Computed values

CdAlSbSe [R3m] (-2.4% biaxial strain in the (0001) plane) was studied in PBEsol, where its volume equals 27.6 Å³ per atom.
iron thiochromite [No. 12] (under 6 GPa) was studied in r2SCAN-L, where its density of states within about 0.2 eV of the Fermi level equals 0.651 states/eV per atom.
A15 GaNb₃ [No. 223] was studied in PBEsol, where its calculated band gap equals 0.00 eV. Experimentally, it has a band gap of 0 eV (a metal, no gap).
Within SevenNet-l3i5 (machine-learned potential), scheelite-type calcium wolframate (uniaxially strained by +3% along [001], zero transverse strain) is found to have an energy relative to the unstrained cell of 3.738 meV/atom and a uniaxial stress, positive in tension of 2.807 GPa.
S₅Se₅Sn₂Ti₃ [No. 156] (under 6 GPa) was studied in r2SCAN+D3(BJ), where its lattice constant a equals 3.515 Å, its lattice constant c equals 27.61 Å, its density equals 5.263 g/cm³, its mean distance to the nearest neighbour equals 2.501 Å, its shortest distance from Sn to its first shell of neighbours equals 2.517 Å and its longest distance from Sn to its first shell of neighbours equals 2.616 Å.
Within PBEsol, CNNb₂Zr₂ [No. 10] is found to have a formation energy of -0.91 eV per atom.
Within r2SCAN+D3(BJ), AsAu₂PS₈ [No. 5] is found to have a volume of 22.9 Å³ per atom.
Mg3ZnO4 [P-43m] (at 8 GPa) was studied in r2SCAN, where its volume equals 11.2 Å³ per atom.
Within r2SCAN, CsRhSe₂ [No. 166] is found to have an electron effective mass of 0.33 electron masses.
AcHgO6I [P312] (+2% biaxial strain in the (10-10) plane) was studied in r2SCAN, where its mean electronic relative permittivity equals 3.816 and its long-wavelength refractive index (mean over directions) equals 1.953.
Within PET-MAD-S 1.6+D3(BJ) (machine-learned potential), magnesium selenide [No. 136] is found to have a volume of 27.0 Å³ per atom.
Within PET-OMAD-S (machine-learned potential), polar orthorhombic hafnium(IV) oxide [No. 29] (-3% biaxial strain parallel to (001)) is found to have a volume of 10.5 Å³ per atom. Experimentally, unstrained HfO2 (P21/c) has a volume of 11.53 Å³/atom (diffraction).